Calculated properties

At the BLYP level, A-type Sc2O3 shows a calculated E_gap of 3.48 eV. Experimentally, Sc2O3 (Ia-3) has a band gap of 5.7 eV.
At the PBE+rVV10L level, NaInI2O6 [Pc] (remark: doubtful: the cell's symmetry or starting geometry may have kept it from a lower structure) shows a calculated E_gap of 0.87 eV.
According to PBE0@PBE, SrAl2HfO6 [P4/mmm] (3 GPa) has a calculated E_gap of 4.62 eV.
According to GW (G0W0 from PBE), rutile SnO2 [P42/mnm] has a calculated E_gap of 2.01 eV. Measurements on SnO2 (P42/mnm) find a band gap of 3.8 eV (rutile, powder, UV-vis-NIR diffuse reflectance).
At the r2SCAN level, CdGeAs2 [Aem2] ((100) plane strained biaxially by +1.6%) shows a calculated E_gap of 0.00 eV. In the lab, unstrained CdGeAs2 (chalcopyrite, I-42d) shows a band gap of 0.53 eV (298 K).
At the PBE level, Cs2LaYZn2Te6 [C2/m] (uniaxial [001] strain of +1%) shows a calculated E_gap of 1.53 eV.
According to r²SCAN+rVV10, WSSe [P3m1] (lattice fixed to that of GeSSe) has a calculated E_gap of 0.00 eV. In experiments on WSSe (R3m), the optical gap is 1.77 eV (film, 1 layer, 295 K, micro-photoluminescence peak).
At the PBE level, ScInGa2N4 [Pm] (uniaxial [100] strain of +3%) shows a calculated E_gap of 1.30 eV.
At the GW (G0W0 from PBE) level, CsAu3PCl [P3m1] shows a calculated E_gap of 0.95 eV.
At the PBE level, Na3SbS3 [R3c] shows a calculated E_gap of 2.47 eV.
At the LDA level, Ti2CN [P3m1] (uniaxial [0001] strain of +1.2%) shows a calculated E_gap of 0.00 eV.
According to r2SCAN, ordered Mg0.5Zn0.5O [Pmmn] (+3.6% uniaxial deformation along [001], cell otherwise fixed) has a calculated E_gap of 2.48 eV. When Mg0.5Zn0.5O (alloy, P63mc) is measured, the band gap is 4.5 eV (film).
According to PBE, Hf3NbN4 [R-3m] ((0001) plane strained biaxially by -1%) has a calculated E_gap of 0.00 eV.
At the PBE level, CdZn5S6 [P3m1] (+1% biaxial strain in the (0001) plane) shows a calculated E_gap of 1.53 eV.
At the PBE level, SnMgSSe [Pmm2] shows a calculated E_gap of 0.00 eV.
At the r2SCAN level, ordered Si0.5Ge0.125Sn0.375 [Cmm2] ((001) plane strained biaxially by -0.8%) shows a calculated E_gap of 0.00 eV.